Task: estimate the DFT (PBEsol) result for ordered PtSi0.25Ge0.75 (space group Pm).
Answer: energy of formation -0.6 eV per atom

Task: estimate the MACE-MPA-0 (machine-learned potential) result for Al3Se2 (space group R-3m).
Answer: energy of formation -0.3 eV per atom

When ZnAs2 (P21/c) is measured, the formation enthalpy is -0.2543 eV/atom (emf of a molten-salt cell).
Task: estimate the r2SCAN meta-GGA result for ZnAs2 (space group Pa-3).
Answer: energy of formation 0.1 eV per atom

Q: What does HSE06 hybrid DFT give for BaCa2ZnSnSiO8 (space group P3) (remark: doubtful: it includes the strain energy of another functional's geometry)?
A: The energy of formation is -2.5 eV per atom.

Q: What does r2SCAN meta-GGA give for Co2Pt3Ni3 (space group Cm)?
A: The energy of formation is 0.0 eV per atom.

Task: estimate the RPA@r2SCAN result for ZrTi2V (space group P4/mmm).
Answer: energy of formation 0.1 eV per atom

Q: What does DFT (PBEsol) give for Mn2IrRu2PtAl2 (space group P-4m2)?
A: The energy of formation is -0.5 eV per atom.

Q: What does r2SCAN meta-GGA give for CoPdSi2 (space group P21)?
A: The energy of formation is -0.3 eV per atom.